Computed values

Q: What does r2SCAN give for a neutral silicon vacancy defect in TaZr₅Si₄ (No. 83) (30-atom supercell, elemental reference states)?
A: The formation energy E_f is 3.67 eV.

Task: estimate the r2SCAN result for Cu2GeSeTe2 (Cm).
Answer: a-axis length 7.091 angstrom, length of lattice vector b 12.44 angstrom and unit-cell edge length c 6.809 angstrom

Q: What does r2SCAN give for sulfur replacing tellurium in Pd₅ScTe (No. 123) (site fraction 1/4)?
A: The a-axis length is 4.056 angstrom, the unit-cell edge length c is 7.246 angstrom, the ⟨d⟩ from the doped site to its 8 NNs is 2.580 angstrom and the ΔV/V (per-atom volumes) is -2.289 %.

Task: estimate the HSE12s result for the (101) face of CaBaSb (No. 129) (12.9 Å slab).
Answer: density of states within about 0.2 eV of the Fermi energy 0.821 states/eV per atom

Task: estimate the r2SCAN result for the (100) face of Ni₂Pt₆Nb (No. 12) (16.5 Å slab).
Answer: density of states within about 0.2 eV of the Fermi energy 0.882 states/eV per atom

Q: What does sX-LDA give for the (101) face of Li₂O (No. 136) (10.0 Å slab) (remark: doubtful: it includes the strain energy of another functional's geometry)?
A: The surface energy σ is 1.03 J/m2.

Q: What does r2SCAN give for MgIn2As2 (P63/mmc)?
A: The density of states within about 0.2 eV of the Fermi energy is 0.054 states/eV per atom.

Q: What does Stillinger-Weber (force field) give for the (010) face of Cd₅S₂SeTe₂ (No. 8) (8.7 Å slab)?
A: The surface energy σ is 0.71 J/m2.

Q: What does r2SCAN give for the (11-20) surface of Ag6InAl (R-3) (11.5 Å film)?
A: The surface energy σ is 0.83 J/m2.

Task: estimate the r2SCAN result for Mg3Rh2NiIn3 (P-62m).
Answer: volume 17.4 Å3/atom

Q: What does r2SCAN+D3(BJ)-ATM give for phosphorus replacing oxygen (next to 4 Sc) in ScO₂ (No. 12) (site fraction 1/16)?
A: The ΔE_sub is 5.07 eV.

Task: estimate the HSE06 result for a neutral cadmium vacancy defect (site 1 of 2) in ordered Mg₀.₅Cd₀.₅S (No. 160) (32-atom supercell).
Answer: computed widest DOS gap near the Fermi level EF 2.094 eV, computed E_LUMO − E_HOMO 0.160 eV, total magnetization of the cell 2 μB and largest local magnetic moment (spin contribution) 0.439 μB

Task: estimate the TASK result for aluminum replacing chromium in 2H-CrS₂ (site fraction 1/8) (remark: doubtful: the moment doesn't fit the electron count, so bands are partly filled on this k-mesh).
Answer: total magnetization of the cell 13.2 μB and largest local magnetic moment (spin contribution) 2.687 μB

Q: What does r2SCAN give for Ru₇Nb₆ (No. 166)?
A: The ΔHf is -0.16 eV/atom.

Task: estimate the r2SCAN+rVV10 result for a neutral As vacancy in Fr3Cu3As2 (R-3m) (32-atom cell, from the pure elements) (remark: doubtful: it includes the strain energy of another functional's geometry).
Answer: formation energy E_f 3.07 eV

Task: estimate the HSE06 result for ruthenium replacing magnesium in chalcopyrite MgSiAs₂ (No. 122) (site fraction 1/10).
Answer: computed widest DOS gap near the Fermi level EF 1.208 eV, computed E_LUMO − E_HOMO 1.208 eV, total magnetization of the cell 2 μB and largest local magnetic moment (spin contribution) 1.287 μB
Experimentally, undoped MgSiAs2 (I-42d) has a band gap of 1.83 eV.